Within r²SCAN, Ni3Se4 (trinickel tetraselenide) in Fd-3m, No. 227 is found to have a lattice parameter a of 9.925 Å, a ρ of 6.686 g/cc and an average distance from each atom to its closest neighbor of 2.323 Å. Measurements on Ni3Se4 (Fd-3m) find a = 9.94 Å (X-ray diffraction) and a density of 6.62 g/cm³ (trüstedite, calculated from X-ray cell).
Fe4PtPdNi2 in Cmmm, No. 65 (at 5 GPa) was studied in HSE06, where its net spin moment equals 1.8 μB per atom.
Within PBEsol+DMFT, HfNi6Sb in P4/mmm is found to have a calculated electronic band gap of 0.0 eV.
Within rev-vdW-DF2, CuAsTe in Pbcn (remark: doubtful: it includes the strain energy of another functional's geometry) is found to have a heat of formation of 0.0 eV per atom.
LuPt2Ge2 in I4/mmm, No. 139 was studied in HSE06 (remark: doubtful: it includes the strain energy of another functional's geometry), where its heat of formation equals -0.9 eV per atom.
Within mBEEF, B2 rhodium aluminide in Pm-3m, No. 221 (-1.5% biaxial strain in the (001) plane) is found to have a density of states within about 0.2 eV of the Fermi energy of 0.293 states/eV per atom, an average band velocity magnitude at EF of 5.263 10⁵ m/s, a ΔE vs. the undeformed cell of 7.230 meV atom⁻¹ and a ⟨σ∥⟩ (tension positive) of -5.385 GPa.
Within SevenNet-0 (machine-learned potential), Nb5Sn3C in P6_3/mcm, No. 193 is found to have a volume of 18 Å³/atom.
Zn4SeTe2S in Cm, No. 8 (+1.6% uniaxial strain along [001]) was studied in DSH, where its calculated electronic band gap equals 2.1 eV.
Within LDA, PbGe3 in P3m1, No. 156 is found to have a density of states within about 0.2 eV of the Fermi energy of 0.336 states/eV per atom.
Within MS-PBEl, CdAg3 in Pm-3m, No. 221 is found to have a density of states within about 0.2 eV of the Fermi energy of 0.265 states/eV per atom and an average band velocity magnitude at EF of 12.99 10⁵ m/s.
Within r2SCAN+SOC, Hf2BAs in Cmcm, No. 63 is found to have a volume of 16 Å³/atom.
La4Zn4Mg3In in Pm (on the lattice of La4Zn4Al3In) was studied in PBEsol, where its density of states within about 0.4 eV of the Fermi energy equals 0.800 states/eV per atom.
UMo4C4 in I4/m was studied in PBEsol, where its elastic stiffness constant C33 equals 415.9 GPa, its elastic stiffness constant C44 equals 150.2 GPa, its Poisson's ratio (Hill) equals 0.278, its vL (polycrystal) equals 6.353 km s⁻¹, its shear sound speed (polycrystalline) equals 3.526 km s⁻¹ and its Debye temperature from elastic constants equals 512.7 K.
Within LDA, TaRhCoZn in I-4m2 is found to have a density of states within about 0.2 eV of the Fermi energy of 0.372 states/eV per atom and an average band velocity magnitude at EF of 5.068 10⁵ m/s.
WIr2Co in Amm2, No. 38 was studied in r²SCAN, where its vL (polycrystal) equals 5.415 km s⁻¹, its shear sound speed (polycrystalline) equals 3.029 km s⁻¹ and its Debye temperature from elastic constants equals 419.4 K.
Within LDA, FeIr3 in P63/mmc (remark: not the ground state) is found to have a net spin moment of 0.0 μB per atom.
Within LAK, Sc3FeO6 in Cmc21 (no spin) is found to have a calculated electronic band gap of 0.0 eV.
K2AlF6 in P-3m1, No. 164 (at 10 GPa) was studied in r²SCAN, where its density of states within about 0.2 eV of the Fermi energy equals 1.287 states/eV per atom.
CaNbB4 in P6/mmm, No. 191 was studied in PBEsol, where its density of states within about 0.2 eV of the Fermi energy equals 0.323 states/eV per atom, its Voigt–Reuss–Hill shear modulus equals 190.2 GPa, its Young's modulus (Voigt–Reuss–Hill average) equals 430.6 GPa, its elastic stiffness constant C11 equals 510.8 GPa, its elastic stiffness constant C12 equals 52.40 GPa and its elastic stiffness constant C13 equals 70.32 GPa.
Within r²SCAN, BaRuN3 in Cmcm, No. 63 (remark: doubtful) is found to have a heat of formation of -0.4 eV per atom.
Na2ScInCl6 in R3, No. 146 was studied in PBEsol (remark: doubtful), where its directionally averaged hole effective mass (harmonic mean) equals 7.236 mₑ.
NaBrF6 in R-3m was studied in HSE06, where its minimum optical phonon frequency ω_min at the Γ point (imaginary modes negative) equals -84.14 cm⁻¹.
Cd3Y3AgCuZn in P-6, No. 174 was studied in PBEsol, where its calculated electronic band gap equals 0.0 eV.
Au5Al2 in I4/mmm, No. 139 (at 2.5 GPa) was studied in PBEsol, where its power reflection coefficient at 589 nm equals 64.19 %, its real part of the complex refractive index at 589 nm equals 1.777, its optical constant k at λ = 589 nm equals 3.484, its real part of the complex refractive index at 193 nm equals 1.517 and its optical constant k at λ = 193 nm equals 1.576.
Au4In in I4/m, No. 87 was studied in PET-OMAD-S (machine-learned potential), where its heat of formation equals -0.1 eV per atom.
Na4MgSi2Se6 in C2, No. 5 (-3% uniaxial strain along [100]) was studied in PBEsol, where its volume equals 23 Å³/atom.
Within rev-vdW-DF2, BiInAs2 in R3m, No. 160 is found to have a density of states within about 0.2 eV of the Fermi energy of 0.527 states/eV per atom and an average band velocity magnitude at EF of 6.017 10⁵ m/s.
Within HSE06, Fr2NiH4 in I4/mmm, No. 139 (at 4.5 GPa) is found to have a calculated electronic band gap of 2.6 eV.
Within rev-vdW-DF2, HfSnPtTe6 in P3m1, No. 156 (at 3 GPa) is found to have a volume of 27 Å³/atom.
ZnCd4S4Se in P1, No. 1 (-0.5% uniaxial strain along [010]) was studied in PET-OMAD-S (machine-learned potential), where its ΔE vs. the undeformed cell equals 0.107 meV atom⁻¹ and its uniaxial stress (+ tensile, − compressive) equals -0.274 GPa.
Pt2CuAl4 in I4/mmm, No. 139 was studied in PBEsol, where its density of states within about 0.2 eV of the Fermi energy equals 0.309 states/eV per atom, its Voigt–Reuss–Hill shear modulus equals 60.69 GPa, its Young's modulus (Voigt–Reuss–Hill average) equals 157.4 GPa, its elastic stiffness constant C11 equals 239.2 GPa, its elastic stiffness constant C13 equals 92.55 GPa and its elastic stiffness constant C33 equals 205.5 GPa.
Within r²SCAN, MnGa2SbO8 in Cmmm (at 5 GPa) is found to have a lattice parameter a of 6.276 Å, a b of 6.396 Å, a c of 5.957 Å, a ρ of 6.168 g/cc, an average distance from each atom to its closest neighbor of 1.891 Å and a minimum distance from O to its nearest neighbors of 1.839 Å.